DFT results

We ran GGA-PBEsol on NbO (Pm-3m) (+2% biaxial strain in the (001) plane) (remark: without LO-TO splitting) and found that its maximum zone-center phonon frequency (no LO-TO splitting) is 517 cm-1.
We ran HSE06@PBE on ZnAl2O4 spinel (Fd-3m, no. 227) and found that its calculated energy band gap is 6.0 eV.
We ran HSE06@PBE on Li2Si2O5 (Ccc2, no. 37) and found that its calculated energy band gap is 7.0 eV.
We ran GGA-PBEsol on Li4PCl (R-3m) (+1% biaxial strain in the (0001) plane) and found that its strain perpendicular to the (0001) plane is -0.453 %.
When Tl6PSbO6 (Cm, no. 8) is calculated with GGA-PBE, the electron band mass is 1.03 m_e.
When CsAsBr4 (Cmmm, no. 65) is calculated with GGA-PBEsol (remark: doubtful), the electron band mass is 0.58 m_e.
We ran HSE06+D3(BJ) on Rb3Bi (Fm-3m) (at 2 GPa) and found that its calculated smallest direct gap is 1.318 eV.
When SrGaGeH (P3m1, no. 156) (ε_biax = +1% in the (10-10) plane) is calculated with r²SCAN, the calculated smallest direct gap is 0.865 eV.
When YSc6N7 (R-3m, no. 166) (ε_biax = -1% in the (0001) plane) is calculated with PET-OMat-S (machine-learned potential), the average volume per atom is 12 Å3/atom.
When Zr2MoN3 (P-3m1, no. 164) is calculated with GGA-PBE (remark: doubtful: it includes the strain energy of another functional's geometry), the enthalpy of formation is -1.2 eV per atom.
We ran GGA-PBE on tetragonal K2SnBr6 (P4/mnc) (+1% uniaxial strain along [100]) and found that its E_strain is 0.074 meV atom⁻¹ and its uniaxial stress (+ tensile, − compressive) is 0.090 GPa.
We ran r2SCAN+SOC on LaGeGa (I-4m2) and found that its DOS within ~0.2 eV of EF is 0.352 states/eV per atom.
We ran PET-OMat-S (machine-learned potential) on wurtzite BeO (P63mc, no. 186) (applied [0001]–[11-20] shear of +1.12%) and found that its E_strain is 0.348 meV atom⁻¹ and its shear stress σs is 1.393 GPa.
We ran GGA-PBE on ordered Hf0.5Zr0.5O2 (P-4m2, no. 115) (ε_biax = -0.5% in the (001) plane) and found that its lowest ω_opt(Γ) (< 0 if imaginary) is 68.61 cm-1.
When Mg10GeBi (C2, no. 5) is calculated with GGA-PBEsol, the average volume per atom is 23 Å3/atom.
We ran r²SCAN on high quartz (SiO2) (ε_biax = -1.2% in the (10-10) plane) and found that its calculated smallest direct gap is 6.548 eV. Experimentally, unstrained SiO2 (P42/mnm) has an optical gap of 8.75 eV (single crystal, 290 K, optical absorption threshold).